Simulation summary

DFT-r2SCAN predicts that theta-CuGa$_{2}$ in P4/mmm, tetragonal (under biaxial strain of +1.5% in the (001) plane) (remark: without LO-TO splitting) has a top zone-centre optical mode of 241 cm^-1. DFT-PBE predicts that Ba3ZrSn2O9 in P4/mmm (+2.4% biaxial strain in the (001) plane, other dimensions held) (remark: without LO-TO splitting) has a top zone-centre optical mode of 672 cm^-1. As measured, K4CdP2 (R-3m) has a highest zone-centre phonon of 355 cm⁻¹ (powder, far-infrared absorption). DFT-r2SCAN gives K$_{4}$CdP$_{2}$ in R-3m, rhombohedral (remark: without LO-TO splitting) a top zone-centre optical mode of 345 cm^-1. rev-vdW-DF2 gives 1T-hafnium diselenide (shear strain of +1.2% between the [11-20] and [0001] directions) (remark: without LO-TO splitting) a top zone-centre optical mode of 209 cm^-1. DFT-PBE predicts that marcasite-type ruthenium diarsenide (under biaxial strain of +3% in the (001) plane) (remark: without LO-TO splitting) has a top zone-centre optical mode of 266 cm^-1. DFT-PBEsol predicts that In$_{6}$As$_{5}$N in P31m, trigonal (remark: without LO-TO splitting) has a top zone-centre optical mode of 479 cm^-1. DFT-PBEsol predicts that MgCuP in Pnma, orthorhombic (under biaxial strain of +2% in the (100) plane) (remark: without LO-TO splitting) has a top zone-centre optical mode of 329 cm^-1. PET-OMAD-S+D3(BJ) (machine-learned potential) predicts that Li5AgCl6 in C2/m (remark: without LO-TO splitting) has a top zone-centre optical mode of 415 cm^-1. DFT-PBEsol predicts that Mg3SeTe2 in Imm2 (+3% uniaxial strain along [100], other dimensions held) (remark: without LO-TO splitting) has a top zone-centre optical mode of 270 cm^-1. When BiNbO4 (Pnna) is measured, the highest zone-centre phonon is 894 cm⁻¹ (powder, Raman scattering at room temperature). MACE-MPA-0 (machine-learned potential) predicts that bismuth niobate (BiNbO$_{4}$) in Cmmm, orthorhombic (remark: without LO-TO splitting) has a top zone-centre optical mode of 707 cm^-1. MACE-MPA-0 (machine-learned potential) predicts that CsLaHf$_{2}$O$_{6}$ in P4/mmm, tetragonal (remark: without LO-TO splitting) has a top zone-centre optical mode of 740 cm^-1. DFT-PBE gives a sheet of VS2 (+3% biaxial strain in its plane) (remark: without LO-TO splitting) a top zone-centre optical mode of 402 cm^-1. optB86b-vdW gives ZnLi in Pm-3m, cubic (remark: without LO-TO splitting) a top zone-centre optical mode of 339 cm^-1. SevenNet-l3i5 (machine-learned potential) predicts that TiCrO$_{3}$ in R32, rhombohedral (remark: without LO-TO splitting) has a top zone-centre optical mode of 598 cm^-1. revPBE+D3(BJ) predicts that Cd$_{2}$MgSeTe$_{2}$ in P3m1, trigonal (remark: without LO-TO splitting) has a top zone-centre optical mode of 310 cm^-1. MACE-MPA-0 (machine-learned potential) gives Ba2YPaO6 in Fm-3m (remark: without LO-TO splitting) a top zone-centre optical mode of 737 cm^-1.